Crystal; Space group; Case; Theory; Remark; Result; experimental value
trigonal Hg2Cd3MgSe6; P3m1; -; AM05; -; volume per atom 28.5 Å³ per atom; -
rhombohedral trimagnesium dinitride; R-3c; [0001] axis strained uniaxially by -0.5%; HSE06; -; calculated E_g^dir 2.333 eV; unstrained Mg3N2 (anti-bixbyite, Ia-3): band gap = 2.8 eV
rhombohedral indium(II) sulfide; R-3m; -1% (0001) biaxial strain; PBEsol on HSE06 bands + SOC; -; "electron mobility (directional average, 300 K) 561.4 cm²/Vs; average electron mobility in the strained plane at room temperature 501.3 cm²/Vs; electron drift mobility at room temperature, perpendicular to the strain plane 681.6 cm²/Vs; hole mobility μ_h at room temperature (averaged over directions) 63.75 cm²/Vs; mean μ_p within the strained plane at room temperature 17.52 cm²/Vs; out-of-plane hole mobility at room temperature (normal to the strain plane) 156.2 cm²/Vs"; unstrained InS (orthorhombic, Pnnm): electron mobility = 50 cm²/(V s)
cubic ZnRuBa2O6; Fm-3m; -; r2SCAN; not the ground state; volume per atom 13.1 Å³ per atom; -
cubic InCa3O; Pm-3m; -; HSE12s; -; volume per atom 23.2 Å³ per atom; -
Cu2CdI4; I-42m; -; r2SCAN; -; softest optical mode frequency at q = 0 (negative if unstable) 45.60 cm^-1; -
rhombohedral SnMgSe2; R-3m; under an applied pressure of 2 GPa; PBEsol; -; softest optical mode frequency at q = 0 (negative if unstable) 61.69 cm^-1; -
tetragonal zirconium orthogermanate; I41/a; +0.75% (001) biaxial strain; rigid-ion Morse (force field); -; volume per atom 10.6 Å³ per atom; unstrained ZrGeO4 (I41/a): volume = 10.41 Å³/atom (diffraction)
rocksalt strontium monosulfide; Fm-3m; +1.6% [111] uniaxial strain, lateral dimensions fixed; PET-OMAD-S (machine-learned potential); -; "E(ε) − E(0) 1.705 meV atom⁻¹; uniaxial stress (tension positive) 1.298 GPa"; -
cubic AuScSr2O6; Fm-3m; -; vdW-DF3-opt1; -; bulk modulus B_0 157 GPa; -
YCuInGa4; P4/mmm; -; LDA; -; N(E) within ~0.2 eV of E_F 0.395 states/eV per atom; -
monoclinic ScLa3Se4O4; C2; -; PBEsol; doubtful: the cell and its end members may not have kept one structure; excess enthalpy over a mechanical mixture of Cmce ScSeO and Cmce LaSeO 22.44 meV atom⁻¹; -
rhombohedral Ga2In2N3Sb; R3m; under an applied pressure of 4 GPa; PBEsol; -; volume per atom 16.5 Å³ per atom; -
tetragonal AlW8C3; P422; -; HSE06; -; volume per atom 12.6 Å³ per atom; -
trigonal HfSSe; P3m1; -; PET-OMAD-S+D3(BJ) (machine-learned potential); without LO-TO splitting; highest optical phonon frequency at Γ 323 cm^-1; -
LaScNi2Sn2; P-3m1; +2.25% shear strain between [11-20] and [0001]; MACE-MPA-0 (machine-learned potential); -; "E(ε) − E(0) 1.320 meV atom⁻¹; τ 0.886 GPa"; -